Within PET-OMat-S (machine-learned potential), In2GaAlSbAs3 (Pmm2) is found to have a G_VRH of 28.35 GPa, a VRH Young's modulus of 71.75 GPa, an ω_max(Γ) of the simulation cell of 315.9 cm-1, an energy of mixing ΔE_mix (reference states: In2GaAlSb4 and In2GaAlAs4, both in space group Pmm2) of 5.814 meV/atom, a Poisson's ratio (Hill) of 0.265 and a Vickers hardness (empirical model) of 4.282 GPa.
Within DFT-HSE06, the (110) surface plane of tetragonal lanthanum orthovanadate (10.5 Å thick film) is found to have a calculated direct band gap of 4.366 eV.
Within DFT-r2SCAN, HfTiSi4 (F222) is found to have an average volume per atom of 15.0 Å³ per atom.
Within DFT-r2SCAN, NaCoF4 (Cmmm) is found to have a calculated E_LUMO − E_HOMO of 1.471 eV.
Within PET-MAD-S 1.6 (machine-learned potential), a neutral Al-on-In antisite in AlIn3SbAs3 (R3m) (32-atom cell, from the pure elements) is found to have an energy of formation of -0.29 eV.
A neutral H interstitial in AgInCr2O8 (I-4) (24-atom cell) was studied in PBE+U (remark: doubtful), where its total spin magnetic moment of the cell equals 1 Bohr magnetons and its maximum spin magnetic moment on a single atom equals 1.076 Bohr magnetons.
A sheet of ZnCoBr4 was studied in MS2 (remark: doubtful: it includes the strain energy of another functional's geometry), where its mixing energy relative to isostructural CoBr2 and ZnBr2 sheets equals -7.017 meV/atom.
Pd2Sb2TeSe (P21) was studied in DFT-r2SCAN, where its average nearest-neighbor distance around Se (CN = 4) equals 2.702 angstrom and its average nearest-neighbor distance around Te (CN = 4) equals 2.754 angstrom.
Within DFT-PBEsol, PtNi2 (P2/m) is found to have a lattice constant a of 4.398 angstrom, a lattice parameter b of 2.635 angstrom, a cell length c of 6.274 angstrom, a ρ_calc of 14.28 g cm⁻³, an average distance from each atom to its closest neighbor of 2.518 angstrom and a lattice parameter β (conventional cell) of 92.09 degrees.
Within DFT-r2SCAN, the neutral Ca self-interstitial (Ca_{i}) in calcium diiodide (CaI2) (Pnnm) (supercell size: 24 atoms) is found to have a greatest distance moved by any host atom of 0.118 angstrom.
The (100) surface plane of SrAl4 (I4/mmm) (6.7 Å thick film) was studied in DFT-PBE, where its WF equals 3.88 eV. As measured, SrAl4 (body-centred tetragonal, I4/mmm) has a work function of 3.05 eV (film, (001) face, UPS secondary electron cutoff).
Within DFT-HSE06, a neutral Ge vacancy in Ge (P-3m1) (36-atom cell) is found to have a calculated E_LUMO − E_HOMO of 0.000 eV, a total spin magnetic moment of the cell of 0.000 Bohr magnetons and a maximum spin magnetic moment on a single atom of 0.000 Bohr magnetons.
Within WC, Nb6C5N (P-31m) is found to have a near-Fermi-level density of states (DOS, window half-width ≈ 0.4 eV) of 0.422 states/eV per atom.
Mg5Zn2Se7 (Immm) was studied in DFT-r2SCAN (remark: doubtful), where its reciprocal of the direction-averaged inverse hole effective mass equals 0.529 mₑ.
Within DFT (LDA), the (111) surface plane of diamond cubic elemental silicon (Fd-3m) (d_slab = 9.4 Å, hydrogen termination) is found to have a conduction band minimum below the vacuum level of 3.90 eV.
Se substituting for Cl in TlCl (Cmcm) (1 in 12) was studied in SevenNet-0 (machine-learned potential), where its ΔE_sub equals 1.72 eV.
Within PW91, S substituting for C (S_{C}) (next to 6 Hf) in Hf2Ta3C5 (C2/m) (substituted fraction x = 1/15) is found to have a near-Fermi-level density of states (DOS, window half-width ≈ 0.4 eV) of 0.266 states/eV per atom.
Within WC, N substituting for O (N_{O}) (site 1 of 2) in Cs3TaO8 (I-42m) (substituted fraction x = 1/16) (remark: doubtful: it includes the strain energy of another functional's geometry) is found to have a ΔE_sub of 2.34 eV.
Within DFT-PBEsol, the (0001) surface of MnCo2 (P-3m1) (17.6 Å film) (remark: doubtful: it includes the strain energy of another functional's geometry) is found to have a surface energy γ of 2.60 J m-2.
Within DFT-HSE06, FeSi-type RuSi (P213) is found to have a calculated widest band gap in the vicinity of the Fermi level of 0.999 eV and a calculated E_LUMO − E_HOMO of 0.999 eV. Measurements on RuSi (P213) find a band gap of 0.26 eV (electrical transport).
Within DFT (LDA), SrCaPd2In (Cc) is found to have a calculated energy gap of 0.00 eV.
The (100) surface plane of La3Sn7 (Cmmm) (9.1 Å thick film) was studied in PW91 (remark: doubtful: it includes the strain energy of another functional's geometry), where its surface energy γ equals 0.70 J m-2.
Within CHGNet 0.3.0 (machine-learned potential), the (100) surface plane of ScGaO3 (Pnma) (8.1 Å thick film) is found to have a surface energy γ of 0.97 J m-2.
Within PET-OMat-S (machine-learned potential), CdMg3Se4 (P-43m) is found to have a formation energy per atom of -1.09 eV atom⁻¹.
Within DFT-PBE, Sb substituting for Mn (Sb_{Mn}) in manganese monosulfide (MnS) (R-3m) (substituted fraction x = 1/14) is found to have a ΔE_sub of 2.20 eV.
Within rev-vdW-DF2, N substituting for C (N_{C}) (site 3 of 4) in Sn2Si3C4Ge (Cm) (substituted fraction x = 1/12) (remark: doubtful: it includes the strain energy of another functional's geometry) is found to have a ΔE_sub of -0.17 eV.
A neutral Si vacancy (site 1 of 5) in Sn4Ge3Si5 (Cm) (36-atom cell, from the pure elements) was studied in PET-OMat-S (machine-learned potential), where its energy of formation equals 1.40 eV.
Within DFT-PBE, the (110) surface plane of KHg2 (Imma) (11.2 Å thick film) is found to have a surface energy γ of 0.21 J m-2.
fcc platinum was studied in RPBE, where its average volume per atom equals 15.9 Å³ per atom. In experiments on it, the volume is 15.08 Å³/atom (diffraction).
Within HSE06@PBE, the (010) surface plane of Zn3S2Se (Imm2) (11.6 Å thick film) is found to have a calculated energy gap of 3.04 eV.
La4AlFe3O12 (Im-3m) was studied in PET-OMat-S (machine-learned potential) (remark: doubtful: the cell and its end members may not have kept one structure), where its energy of mixing ΔE_mix (reference states: LaAlO3 and LaFeO3, both in space group Pm-3m) equals -2.624 meV/atom.
Within PET-OMat-S (machine-learned potential), the (100) surface plane of Fe2GaN (P21) (12.2 Å thick film) is found to have a surface energy γ of 0.34 J m-2.